DFT results

PBEsol+SOC predicts that Mn2GeSe4 (I-42m) has a largest local spin magnetic moment μ_spin of 3.875 Bohr magnetons and a largest absolute orbital contribution to an atom's magnetic moment of 0.016 Bohr magnetons. r²SCANh gives SrVF6 (R-3m) (-1% biaxial strain in the (11-20) plane) a largest local spin magnetic moment μ_spin of 0.837 Bohr magnetons, a ΔE vs. the undeformed cell of -0.457 meV atom⁻¹ and a ⟨σ∥⟩ (tension positive) of -1.020 GPa. r²SCAN+rVV10 gives Cd₂MnS₃ (P6₃mc) (+3% biaxial strain in (11-20), no Poisson relaxation) (remark: not the ground state) a largest local spin magnetic moment μ_spin of 4.519 Bohr magnetons. r²SCAN+SOC gives CaMoAsO6 (P312) a largest local spin magnetic moment μ_spin of 0.794 Bohr magnetons and a largest absolute orbital contribution to an atom's magnetic moment of 0.006 Bohr magnetons. HISS predicts that AgErTe₂ (R-3m) has a largest local spin magnetic moment μ_spin of 3.012 Bohr magnetons. LDA gives NaRuF₆ (R-3) ((0001) plane strained biaxially by -1%) a largest local spin magnetic moment μ_spin of 2.030 Bohr magnetons. HSE06 gives Ba₂CaRuO₆ (I4/m) (remark: not the ground state) a largest local spin magnetic moment μ_spin of 1.162 Bohr magnetons. HSE06 predicts that NaLi₂MoF₆ (R-3) (uniaxial strain ∥ [0001]: -1.5%) has a largest local spin magnetic moment μ_spin of 2.004 Bohr magnetons, a ΔE vs. the undeformed cell of 0.640 meV atom⁻¹ and a uniaxial tensile stress (negative in compression) of -1.103 GPa. HSE06 gives Fe₂Ga₂S₅ (P-3m1) (uniaxial strain ∥ [11-20]: -1.2%) (remark: not the ground state) a largest local spin magnetic moment μ_spin of 3.626 Bohr magnetons. PBEsol predicts that CaMo2O4 (I41/amd) (+1.2% uniaxial strain along [100]) has a largest local spin magnetic moment μ_spin of 1.121 Bohr magnetons, a ΔE vs. the undeformed cell of 1.656 meV atom⁻¹ and a uniaxial tensile stress (negative in compression) of 3.943 GPa. LDA+U predicts that Ce₂O₂S (P-3m1) has a largest local spin magnetic moment μ_spin of 0.904 Bohr magnetons. r2SCAN gives WVTe₄ (R3m) (fixed WMoTe₄ cell) a largest local spin magnetic moment μ_spin of 1.232 Bohr magnetons. r2SCAN predicts that LaMnAsO₆ (P312) (fixed LaMnSbO₆ cell) has a largest local spin magnetic moment μ_spin of 2.710 Bohr magnetons. r²SCAN+rVV10 predicts that MnC2N2SeS (Cm) (remark: not the ground state) has a largest local spin magnetic moment μ_spin of 4.173 Bohr magnetons. HSE06 predicts that MgCdMn₄Te₆ (P3m1) (fixed MgCdZn₄Te₆ cell) has a largest local spin magnetic moment μ_spin of 4.525 Bohr magnetons. PBEsol0 gives La₂CrMoO₈ (C2) (+3% [001] uniaxial strain, lateral dimensions fixed) a largest local spin magnetic moment μ_spin of 1.861 Bohr magnetons. r2SCAN gives FeC2N2S2 (C2/m) (+1.5% uniaxial strain along [100], other dimensions held) (remark: not the ground state) a largest local spin magnetic moment μ_spin of 3.405 Bohr magnetons. In experiments on unstrained FeC2N2S2 (C2/m), the ordered moment is 4.95 μB (for Fe, 10 K, neutron powder diffraction). r2SCAN predicts that MnGa2Se4 (I-42m) has a largest local spin magnetic moment μ_spin of 4.398 Bohr magnetons. Experimentally, MnGa2Se4 (I-4) has an ordered moment of 4.8 μB (for Mn, neutron powder diffraction at 4.2 and 3 K). PBEsol gives NiZrF₆ (Fm-3m) ((001) plane strained biaxially by +0.75%) a largest local spin magnetic moment μ_spin of 1.714 Bohr magnetons, a ΔE vs. the undeformed cell of 1.291 meV atom⁻¹ and a ⟨σ∥⟩ (tension positive) of 1.702 GPa. WC predicts that tetragonal copper nitroprusside (FeCuC₅N₆O) ((001) plane strained biaxially by -1.2%) has a largest local spin magnetic moment μ_spin of 0.627 Bohr magnetons. PBEsol gives Mn₂CoAl (F-43m) (+3% biaxial strain in (110), no Poisson relaxation) (remark: doubtful) a largest local spin magnetic moment μ_spin of 2.629 Bohr magnetons, a ΔE vs. the undeformed cell of 26.36 meV atom⁻¹ and a ⟨σ∥⟩ (tension positive) of 11.50 GPa. r²SCAN+rVV10 predicts that MoTlOCl₄ (C2) ((100) plane strained biaxially by +1.5%) has a largest local spin magnetic moment μ_spin of 0.465 Bohr magnetons, a ΔE vs. the undeformed cell of 1.411 meV atom⁻¹ and a ⟨σ∥⟩ (tension positive) of 0.620 GPa. WC gives NiNb₂O₆ (C2/m) a largest local spin magnetic moment μ_spin of 1.606 Bohr magnetons. PBE0-1/3 gives CsNdO₂ (R-3m) a largest local spin magnetic moment μ_spin of 2.854 Bohr magnetons. HSE06 predicts that NaIrF₆ (R-3) (uniaxial strain ∥ [1-100]: +3%) has a largest local spin magnetic moment μ_spin of 1.400 Bohr magnetons. HSE06 predicts that RuAg₄ (R-3m) (fixed RuPt₄ cell) (remark: doubtful) has a largest local spin magnetic moment μ_spin of 1.393 Bohr magnetons. LMBJ gives InGaAlVAs₄ (Pm) a largest local spin magnetic moment μ_spin of 1.730 Bohr magnetons. PBEsol+SOC predicts that MnTiF₆ (R-3) has a largest local spin magnetic moment μ_spin of 4.508 Bohr magnetons and a largest absolute orbital contribution to an atom's magnetic moment of 0.001 Bohr magnetons. HISS predicts that W₂V₂SSe₇ (P3m1) (fixed W₂Mo₂SSe₇ cell) has a largest local spin magnetic moment μ_spin of 1.260 Bohr magnetons. LDA+U predicts that ZnNi2V2O8 (Cmce) has a largest local spin magnetic moment μ_spin of 1.687 Bohr magnetons. HSEsol predicts that SmBi₂O₄Cl (P4/mmm) has a largest local spin magnetic moment μ_spin of 4.918 Bohr magnetons. r²SCAN+rVV10 gives Hf2VS3Se3 (P3m1) a largest local spin magnetic moment μ_spin of 1.403 Bohr magnetons.